With PBEsol, we obtain for Ag4IrCu (I422) (on the lattice of Mg4IrCu) (remark: without LO-TO splitting) a highest zone-center phonon frequency of 194 cm-1.
Experimentally, Cu2HgI4 (I-42m) has a band gap of 1.96 eV (film, optical measurement). With r2SCAN, we obtain for β-Cu2HgI4 (-1.5% [001] uniaxial strain) a computed smallest direct gap of 0.907 eV.
Calculations on Cu2MnSiSe4 (I-42m) with HSE06 yield a formation energy of -0.6 eV/atom.
Calculations on MnFe2Ga (Fm-3m) (on the lattice of MnFe2Si) with r2SCAN (remark: doubtful; without LO-TO splitting) yield a highest zone-center phonon frequency of 346 cm-1.
With r2SCAN, we obtain for K2CrH5 (P4/mmm) (remark: not the ground state) a computed band gap of 2.0 eV.
Calculations on CaHfGeO5 (C2/c) ((001) in-plane biaxial strain of +3%) with PBEsol yield an energy relative to the unstrained cell of 14.27 meV/atom and a mean in-plane stress, positive in tension of 5.529 GPa.
With r2SCAN, we obtain for Ga4AsSb3 (P-4m2) an elastic constant C33 of 92.54 GPa, an elastic constant C44 of 46.02 GPa, a Poisson's ratio (Hill average) of 0.237, a Vickers hardness (empirical estimate) of 5.583 GPa, a longitudinal speed of sound in a polycrystal of 4.424 km/s and a transverse speed of sound in a polycrystal of 2.599 km/s.
Measurements on La2O2S (P-3m1) find a volume of 19.70 Å³/atom (diffraction). With MACE-MPA-0 (machine-learned potential), we obtain for La2O2S (Pnnm) (remark: doubtful) a volume of 19 Å³/atom.
Calculations on MgLaCu2 (Fm-3m) with r²SCAN-L yield a volume of 20 Å³/atom.
With SevenNet-0 (machine-learned potential), we obtain for CdPbO3 (R-3) a formation energy of -1.0 eV/atom.
With MACE-MPA-0 (machine-learned potential), we obtain for PbGaAlTe4 (P4/nbm) a volume of 33 Å³/atom.
With PBEsol on HSE06 bands+SOC, we obtain for GaAl2PAs2 (I-4m2) ((001) in-plane biaxial strain of +1.2%) an electron mobility at 300 K (mean over directions) of 373.4 cm²/(V s), an electron mobility at 300 K (in the strained plane, on average) of 495.2 cm²/(V s), an electron mobility at 300 K (normal to the strained plane) of 129.8 cm²/(V s), a hole mobility at 300 K (mean over directions) of 216.0 cm²/(V s), a hole mobility at 300 K (in the strained plane, on average) of 207.6 cm²/(V s) and a hole mobility at 300 K (normal to the strained plane) of 232.7 cm²/(V s).
Calculations on ordered Ge0.5Si0.5O2 (Cmmm) with N12 yield a volume of 8 Å³/atom.
With HSE06, we obtain for ScAg4Al (F-43m) a formation energy of -0.1 eV/atom.
With MN12-SX, we obtain for KLiBe2As2 (P-3m1) a computed band gap of 2.0 eV.
Calculations on Ga5NAs4 (Imm2) with TM (remark: doubtful: it includes the strain energy of another functional's geometry) yield a formation energy of -0.2 eV/atom.